DFT results

## monoclinic KPS (P2_1/m, #11)
optPBE-vdW results
remark: without LO-TO splitting
highest zone-center phonon: 528 cm⁻¹

## hexagonal WNi3 (P6_3/mmc, #194)
HSE06 results
volume: 11.6 Å³ per atom

## Sc2LiCuO4 (R-3m), 1 + 1 superlattice
r2SCAN results
volume: 12.7 Å³ per atom

## GaAlB2As2P2 (Pm)
LDA results
transverse speed of sound in a polycrystal: 4.164 km/s
elastic Debye temperature: 538.8 K

## GaAlSb2 (R3m), at 1 GPa
r2SCAN results
lattice constant a: 4.331 Å
lattice constant c: 21.20 Å
density: 4.920 g/cm³
mean distance to the nearest neighbour: 2.648 Å
shortest distance from Sb to its first shell of neighbours: 2.644 Å
longest distance from Sb to its first shell of neighbours: 2.662 Å

## orthorhombic RbCa2Cl5 (Immm, #71)
LDA results
elastic Debye temperature: 271.7 K

## triclinic SiAsS (P-1, #2), +2.4% uniaxial strain along [100]
r2SCAN+D3(BJ) results
volume: 23.3 Å³ per atom

## trigonal BaIrAsO6 (P312, #149)
r2SCAN+rVV10 results
magnetic moment: 0.22 μB per atom

## Heusler MnCo2Si, -1% biaxial strain in the (001) plane
LAK results
magnetic moment: 1.25 μB per atom
experiment: unstrained MnCo2Si (L2_1 full Heusler, Fm-3m): saturation moment per atom = 1.275 μB

## tetragonal Cs2AgBr (P4/mmm, #123)
PBEsol results
electron effective mass: 0.32 electron masses

## rhombohedral In3GaAlAs5 (R3m, #160)
SOGGA11-X results
theoretical band gap: 2.22 eV

## cubic Cs2NaAlBr6 (Fm-3m, #225)
r2SCAN results
formation energy: -1.83 eV per atom